- Ca2RhCuGa in Imm2, at 1.5 GPa: HISS volume per atom 20.5 Å³ per atom
- rhombohedral Ga₅AlP₂As₄ in R3, No. 146: PBEsol+D3(BJ) volume per atom 21.6 Å³ per atom
- Cs2K2H3Br in Pmmm: r²SCAN ⟨ε∞⟩ 2.610, polarization-averaged long-wavelength refractive index 1.615
- trigonal RhPt₂Sn₂ in P3̄m1, No. 164: r²SCAN lowest ω_opt(Γ) (< 0 if imaginary) 43.53 cm-1
- trigonal TaNb₂N₃ in P31m, No. 157: r2SCAN+SOC near-Fermi-level density of states (DOS, window half-width ≈ 0.4 eV) 0.295 states/eV per atom
- rhombohedral Sr₂BiSbO₆ in R3̄, No. 148: GGA-PBEsol volume per atom 14.8 Å³ per atom
- monoclinic SrSn₂Br₅Cl in Cm, No. 8: GGA-PBEsol volume per atom 32.6 Å³ per atom
- ScAl2CNO in R-3m: AM05 (remark: doubtful: it includes the strain energy of another functional's geometry) formation energy from the elements -1.63 eV atom⁻¹
- Sr2Fe2OSe2F2 in I4/mmm, at 12 GPa: HSE12s magnetization M 0.89 Bohr magnetons per atom
- delta′-niobium mononitride, +1.6% [0001] uniaxial strain, lateral dimensions fixed: LDA (VWN) theoretical bandgap energy 0.00 eV; vs measured: unstrained NbN (Fm-3m): band gap 0 eV (a metal, no gap)
- rhombohedral gallium monosulfide (GaS) in R3̄m, No. 166, uniaxial strain ∥ [0001]: -0.5%: evGW@r2SCAN theoretical bandgap energy 2.84 eV; vs measured: GaS (3-layer polytype, R-3m): band gap 2.55 eV (film, room-temperature photoluminescence)
- chalcopyrite magnesium silicon arsenide, (001) in-plane biaxial strain of +3%, no out-of-plane cell relaxation: DFT-LDA E(ε) − E(0) 18.03 meV/atom, mean in-plane stress σ∥ (positive = tensile) 3.989 GPa
- La2PdZnAs2O2 in P-4m2, +1.6% uniaxial strain along [100]: DFT-LDA near-Fermi-level density of states (DOS, window half-width ≈ 0.2 eV) 0.454 states/eV per atom
- ZnSiPSb in Cc, -1.5% biaxial strain in the (001) plane: TASK theoretical bandgap energy 1.54 eV
- beta-YDS: PET-MAD-S 1.6 (machine-learned potential) mean κ_lat (T = 300 K) 9.545 W/m-K, lattice thermal conductivity (κxx + κyy + κzz)/3 at 300 K with one isotope per element 9.557 W/m-K; vs measured: thermal conductivity 6.3 W/(m K) (polycrystal, 295 K, steady-state thermoreflectance)
- rhombohedral SrCu₄As₂ in R3̄m, No. 166: r²SCAN near-Fermi-level density of states (DOS, window half-width ≈ 0.2 eV) 0.202 states/eV per atom
- rhombohedral Ir₂CuAl₄ in R3̄m, No. 166: GGA-PBEsol near-Fermi-level density of states (DOS, window half-width ≈ 0.2 eV) 0.256 states/eV per atom, G_Hill 72.96 GPa, polycrystalline Young's modulus (Hill) 191.6 GPa, elastic stiffness c11 295.0 GPa, elastic stiffness c12 138.0 GPa, elastic stiffness c13 101.7 GPa
- Cd3HgZn2Se6 in Cm: r²SCAN D_calc 5.888 g/cm3, avg. NN distance rNN 2.553 Å, lattice parameter along the a axis 22.11 Å, lattice parameter b 4.225 Å, lattice parameter c 7.307 Å, lattice parameter β (conventional cell) 109.3 degrees
- rhombohedral PbSnSSe in R3m, No. 160, at 0.5 GPa: GGA-PBEsol (remark: without LO-TO splitting) maximum zone-center phonon frequency (no LO-TO splitting) 227 cm-1
- rhombohedral La₆TeS₁₂ in R3̄, No. 148: HSE (remark: doubtful) hole conductivity effective mass (directional harmonic mean) 3.205 m_e
- rhombohedral KCu₂BiCl₆ in R3̄, No. 148: GGA-PBEsol G_Hill 4.22 GPa, polycrystalline Young's modulus (Hill) 11.65 GPa, elastic stiffness c11 29.60 GPa, elastic stiffness c12 16.40 GPa, elastic stiffness c13 14.98 GPa, elastic stiffness c33 14.15 GPa
- orthorhombic Zr₃HfCN₃ in Amm2, No. 38, lattice fixed to that of Zr₃NbCN₃: r²SCAN avg. NN distance rNN 2.266 Å, ⟨d⟩ from the Hf site to its 6 NNs 2.261 Å
- orthorhombic CaLaAg₄ in Imm2, No. 44: HSE formation energy from the elements -0.28 eV atom⁻¹
- orthorhombic CdLaY in Cmcm, No. 63: GGA-PBEsol formation energy from the elements -0.22 eV atom⁻¹
- tetragonal BaRh₂P₂ in I4/mmm, No. 139: TM near-Fermi-level density of states (DOS, window half-width ≈ 0.2 eV) 0.630 states/eV per atom
- rhombohedral GeSbSe₃ in R3̄, No. 148: mTASK electron effective mass m* 0.17 m_e
- hexagonal CdHOBr in P6₃mc, No. 186: AM05 ⟨ε∞⟩ 4.168, polarization-averaged long-wavelength refractive index 2.042, birefringence Δn (ne − no) -0.108
- trigonal ZnAt₂ in P3̄m1, No. 164: DFT-LDA electron effective mass m* 0.30 m_e
- orthorhombic GeSiO₄ in C222₁, No. 20: GGA-PBEsol formation energy from the elements -2.28 eV atom⁻¹
- tetragonal LiCd₂GaTe₄ in I4̄2m, No. 121, at 3 GPa: PET-OMat-S+D3(BJ) (machine-learned potential) volume per atom 29.6 Å³ per atom
- CaAl2Si2-type BaMg2As2 in P-3m1: GGA-PBEsol formation energy from the elements -0.96 eV atom⁻¹
- ZnPbBi2 in I-42d: r²SCAN near-Fermi-level density of states (DOS, window half-width ≈ 0.2 eV) 0.164 states/eV per atom